## Tm<sub>2</sub>SeS<sub>2</sub> (P1)
DFT-r2SCAN results
average volume per atom: 26.1 Å³ per atom

## PuOF<sub>2</sub> (Cmc2<sub>1</sub>)
r²SCAN+rVV10 results
average volume per atom: 11.8 Å³ per atom

## NaV<sub>2</sub>O<sub>4</sub> (Pmmn)
r²SCAN+U results
average volume per atom: 11.9 Å³ per atom
expt.: NaV2O4 (C2/c): volume = 11.58 Å³/atom (293 K, diffraction)

## La3SnS3 (C2)
r²SCAN+rVV10 results
average volume per atom: 25.9 Å³ per atom

## Sn<sub>2</sub>GeO<sub>6</sub> (P4<sub>2</sub>/mnm)
DFT-r2SCAN results
average volume per atom: 11.1 Å³ per atom

## dicesium disulfide (Immm)
DFT-r2SCAN results
average volume per atom: 43.1 Å³ per atom
expt.: volume = 43.97 Å³/atom (diffraction)

## KIr<sub>2</sub>Ge<sub>2</sub> (I4/mmm)
DFT-r2SCAN results
average volume per atom: 19.7 Å³ per atom

## Li<sub>5</sub>Te<sub>2</sub>I (P3m1)
HSEsol results
average volume per atom: 24.9 Å³ per atom

## NiTcO<sub>3</sub> (R-3)
PBE+U results
average volume per atom: 10.6 Å³ per atom

## Hg<sub>2</sub>B<sub>2</sub>O<sub>5</sub> (C2/c)
r²SCAN+rVV10 results
average volume per atom: 13.2 Å³ per atom

## rock-salt sodium fluoride
DFT-HSE06 results
average volume per atom: 12.5 Å³ per atom
expt.: volume = 12.49 Å³/atom (341 K, diffraction)

## YRe<sub>2</sub>Si<sub>2</sub>C (P4/mmm)
DFT-r2SCAN results
average volume per atom: 14.9 Å³ per atom

## AuPS<sub>4</sub> (P4<sub>2</sub>/mcm)
DFT-PBE results
average volume per atom: 42.0 Å³ per atom
expt.: AuPS4 (P-1): volume = 26.50 Å³/atom (diffraction)

## La<sub>2</sub>AgIn (Fm-3m)
DFT-PBE results
average volume per atom: 30.0 Å³ per atom

## RbTcF<sub>5</sub> (P4/mmm)
HSE06+D3 results
average volume per atom: 18.4 Å³ per atom

## LiDyS<sub>2</sub> (P6<sub>3</sub>mc)
vdW-DF3-opt2 results
average volume per atom: 20.0 Å³ per atom

## cadmium gallium sulfide (P-42m)
HSEsol results
average volume per atom: 22.1 Å³ per atom
expt.: CdGa2S4 (I-4): volume = 22.37 Å³/atom (diffraction)

## Hg<sub>3</sub>Te<sub>2</sub>Br<sub>2</sub> (C2)
optB86b-vdW results
average volume per atom: 33.0 Å³ per atom
expt.: Hg3Te2Br2 (I213): volume = 31.01 Å³/atom (diffraction)

## NH<sub>4</sub>VCl<sub>4</sub> (I4<sub>1</sub>/a)
r²SCAN+U+rVV10 results
average volume per atom: 17.6 Å³ per atom

## RbFe2F6 (Imma)
DFT-r2SCAN results
average volume per atom: 15.6 Å³ per atom
expt.: RbFe2F6 (Pnma): volume = 14.78 Å³/atom (296 K, diffraction)

## Cs<sub>2</sub>NbVBr<sub>6</sub> (Pmma)
r²SCAN+U+rVV10 results
average volume per atom: 31.1 Å³ per atom

## Ba2NdRuO6 (C2/m)
DFT-r2SCAN results
average volume per atom: 15.4 Å³ per atom

## CsFeMgS2Se (Cmcm, No. 63)
r²SCAN+rVV10 results
average volume per atom: 26.2 Å³ per atom

## YbBe<sub>2</sub> (Fd-3m)
DFT-r2SCAN results
average volume per atom: 14.6 Å³ per atom

## BAsO<sub>3</sub> (P2<sub>1</sub>3)
DFT-r2SCAN results
average volume per atom: 22.4 Å³ per atom

## Ca<sub>4</sub>HfN<sub>4</sub> (P-1)
DFT-PBE results
average volume per atom: 17.0 Å³ per atom

## Rb2BeCo2O4 (P42/nnm)
DFT-r2SCAN results
average volume per atom: 14.9 Å³ per atom

## K2NiF4-type dipotassium tetrafluorozincate
DFT-PBE results
average volume per atom: 16.2 Å³ per atom
expt.: volume = 15.42 Å³/atom (diffraction)

## Hf<sub>2</sub>Pd<sub>2</sub>InSb (I-42d)
DFT-PBE results
average volume per atom: 21.5 Å³ per atom

## palladium phosphide sulfide (C2/c)
HSEsol results
average volume per atom: 18.1 Å³ per atom

## TlIrTe<sub>2</sub> (P-3m1)
r²SCAN+rVV10 results
average volume per atom: 27.2 Å³ per atom

## RbBr<sub>5</sub> (I4/mmm)
r²SCAN+rVV10 results
average volume per atom: 39.2 Å³ per atom